Task: estimate the PET-MAD-S 1.6 (machine-learned potential) result for orthorhombic Au$_2$CuInSn$_4$ (Pmn2$_1$) (at a pressure of 1.5 GPa).
Answer: cell volume per atom 22.7 Å^3/atom

Experimentally, unstrained Li13Sn5 (P-3m1) has a volume of 18.20 Å³/atom (diffraction).
Q: What does PET-OMAD-S (machine-learned potential) give for Li13Sn5 (P-3m1) (+1.6% uniaxial strain along [1-100])?
A: The cell volume per atom is 17.6 Å^3/atom.

Measurements on unstrained Sc3BSn (Pm-3m) find a volume of 19.10 Å³/atom (diffraction).
Q: What does GGA-PBEsol give for Sc3BSn (Pm-3m) (-1% uniaxial strain along [111])?
A: The cell volume per atom is 19.4 Å^3/atom.

Task: estimate the GGA-PBEsol result for monoclinic Ag$_3$Cu$_3$Sn$_2$ (Pm).
Answer: cell volume per atom 16.2 Å^3/atom

Experimentally, Sn (Fd-3m) has a volume of 34.19 Å³/atom (diffraction).
Q: What does PET-OMAD-S (machine-learned potential) give for alpha-Sn (Fd-3m)?
A: The cell volume per atom is 34.8 Å^3/atom.

Q: What does LDA give for RuNb3O8 (Immm)?
A: The cell volume per atom is 11.2 Å^3/atom.

Task: estimate the PBE+U result for Gd4PrCo6Hg11 (Cmmm).
Answer: cell volume per atom 21.2 Å^3/atom

Task: estimate the r²SCAN result for Nb5Mn5Si6 (P31m) (at 4 GPa) (remark: doubtful).
Answer: cell volume per atom 14.3 Å^3/atom

Q: What does GGA-PBEsol give for tetragonal Ce$_2$InO$_2$ (I4/mmm)?
A: The cell volume per atom is 20.1 Å^3/atom.

Q: What does GGA-PBE give for AlSbO4 (P3121)?
A: The cell volume per atom is 16.4 Å^3/atom.

In the lab, PbSnO3 (Fd-3m) shows a volume of 15.39 Å³/atom (diffraction).
Q: What does GGA-PBE give for tetragonal PbSnO$_3$ (P4mm) (remark: doubtful)?
A: The cell volume per atom is 14.2 Å^3/atom.

Task: estimate the PET-OMat-S (machine-learned potential) result for monoclinic ordered Sc$_{0.5}$Al$_{0.5}$N (Cm) (-1.5% uniaxial strain parallel to [001]).
Answer: cell volume per atom 12.3 Å^3/atom